First-principles data

crystal; symmetry; system; functional; result; lab value
inverse Heusler Fe2CoSi; F-43m; +3% biaxial strain in the (001) plane; HSE; calculated band gap 0.00 eV; -
CsF6Rb2Ru; Fm-3m; -; WC; "spin polarization around the Fermi energy -99.99 %; max. atomic spin moment ms 0.618 Bohr magnetons"; -
CoFe5Mn2; P4mm; -; GGA-PBEsol; "cell length a 2.774 Å; c-axis lattice parameter 11.23 Å; mass density 8.607 g/cm³; mean distance to the closest neighbouring atom 2.405 Å"; -
Ag3Au3In5Pd; P3m1; -; PBEsol+SOC; calculated band gap 0.00 eV; -
CoFe; C2/m; -; GGA-PBEsol; average nearest-neighbor distance at the 12-coordinate Co site 2.407 Å; -
AlCoGe; Pnma; -; GGA-PBEsol; formation energy -0.37 eV atom⁻¹; -
Cu2SnTe3; Cmc21; (001) biaxial strain, ε = -1%; r²SCAN; "cell length a 12.81 Å; length of lattice vector b 7.381 Å; c-axis lattice parameter 7.186 Å; mass density 6.142 g/cm³; mean distance to the closest neighbouring atom 2.594 Å; shortest bond length from Te to its first coordination sphere 2.560 Å"; unstrained Cu2SnTe3 (cubic, F-43m): density = 6.29 g/cm³ (calculated from X-ray cell)
F2RbTl; Amm2; -; PET-MAD-S 1.6 (machine-learned potential); formation energy -2.37 eV atom⁻¹; -
CaGe2O5; P-1; +3% biaxial strain in the (010) plane; PET-MAD-S 1.6 (machine-learned potential); mean atomic volume 11.9 Å3/atom; unstrained CaGe2O5 (P-1): volume = 11.35 Å³/atom (diffraction)
TaNbV2O6; R3; spins alternating (0001) planes; rMS-RPBEl; max. atomic spin moment ms 2.238 Bohr magnetons; -
Bi3Sb2ScTe9; P3m1; +1% [11-20] uniaxial strain; r2SCAN+D3(BJ); mean atomic volume 33.5 Å3/atom; -
Ti2Pt2Se5Te3; Pm; -; rev-vdW-DF2; formation energy -0.64 eV atom⁻¹; -
ordered Mg0.2Hg0.4Zn0.4Se; R3m; keeping the CdHg2Zn2Se5 lattice; r²SCAN; bulk modulus 50 GPa; -
ordered W0.5Mo0.5S1.5Se0.5; -; freestanding sheet, uniaxial strain of -1% in the sheet plane, transverse to the shortest primitive vector; revTPSS; calculated band gap 1.72 eV; -
Nb2Si3C5; I-4m2; -2.4% biaxial strain in the (001) plane; PBEsol+DMFT; "max. long-lived d moment (PM state) 0.087 Bohr magnetons; largest instantaneous d-shell magnetic moment 1.622 Bohr magnetons; quasi-particle mass in units of the bare band mass 1.062"; -
Se8Sn3Ta; P-3m1; -; rev-vdW-DF2; electronic density of states near the Fermi level (within about 0.4 eV) 0.241 states/eV per atom; -